DFT results

Compound; Space group; Case; Functional; Remark; Formation energy [eV/atom]; lab value
C₄PtSnTa₄; #156; -; r2SCAN+rVV10; doubtful: it includes the strain energy of another functional's geometry; 0.02; -
C₃Ge₂Si₄Sn; #160; -; WC; -; 0.36; -
SiSn; Cm; -; WC; doubtful: it includes the strain energy of another functional's geometry; 0.13; -
Be₃CaO₄; #190; -; DFT (PBEsol); -; -2.82; -
Sc2YAl3O9; Cmmm; -; SevenNet-l3i5 (machine-learned potential); -; -2.96; -
Al8P7As; Cm; -; PBE+D3; doubtful: it includes the strain energy of another functional's geometry; -0.35; -
As₄BaIn₄Sr; #164; -; DFT (PBE); -; -0.61; -
ordered Si₀.₅Ge₀.₅; #186; initial symmetry P63mc; PET-MAD-S 1.6 (machine-learned potential); -; 0.02; -
ErMn₄O₇Sr; #36; -; PBE+U; -; -2.48; -
manganese diselenide; #205; -; DFT (PBEsol); -; -0.36; -
TiN; P63/mmc; -; DFT (PBE); -; -1.59; TiN (cubic, Fm-3m): formation enthalpy = -338 kJ/mol (298 K)
SrTiO3; P4/mbm; -; DFT (PBE); -; -3.30; SrTiO3 (Pm-3m): formation enthalpy = -1671 kJ/mol (298 K, Kubaschewski's thermochemical tables)
LiS₂Sb; #156; -; MACE-MPA-0 (machine-learned potential); -; -0.58; -
As₂Br₂GaTa; #6; -; PBE+D3(BJ); -; -0.40; -
PbCdI4; P3m1; -; PBE+D3(BJ); -; -0.89; -
Cd₂F₈NiZn; #71; -; DFT (PBE); doubtful: it includes the strain energy of another functional's geometry; -2.05; -
Mg₆O₁₂SeW; #148; -; r2SCAN meta-GGA; -; -2.48; -
quartz (silica); #154; -; r2SCAN+D3(BJ); doubtful: it includes the strain energy of another functional's geometry; -2.95; formation enthalpy = -910.94 kJ/mol (alpha quartz)
AlBNP; #187; -; PBE+D3(BJ); -; -0.46; -
HgSbS2; R-3m; -; DFT (PBE); -; -0.06; -
N₄Ru₃Zr; #12; -; WC; doubtful: it includes the strain energy of another functional's geometry; -0.08; -
indium nitride; -; -; DFT (PBEsol); -; 0.00; formation enthalpy = -4.8 kcal/mol, or -0.104 eV/atom (298 K)
Br₂Cr₂OS; #25; -; rev-vdW-DF2; -; -1.06; -
Ge₁₁Sn; #156; -; DFT (PBEsol); -; 0.04; -
Co₃CrSe₄Tl₂; #115; -; DFT-LDA; doubtful: it includes the strain energy of another functional's geometry; -0.13; -
Mn₂PtZn; #99; -; DFT (PBE); not the ground state; -0.10; -
scandium aluminate; #155; -; DFT (PBE); doubtful: it includes the strain energy of another functional's geometry; -3.19; -
ordered In₀.₅Ga₀.₅Te; #166; -; PET-OMAD-S (machine-learned potential); -; -0.26; -
Ge₃N₈SiZr₂; #8; -; PET-OMAD-S (machine-learned potential); -; -0.63; -
AgBiNCl; R3m; -; DFT (PBE); doubtful: it includes the strain energy of another functional's geometry; 0.24; -
Al₂Ge₂Y; #164; -; DFT (PBE); -; -0.43; -
AgIn; #123; -; DFT-LDA; doubtful: it includes the strain energy of another functional's geometry; 0.07; -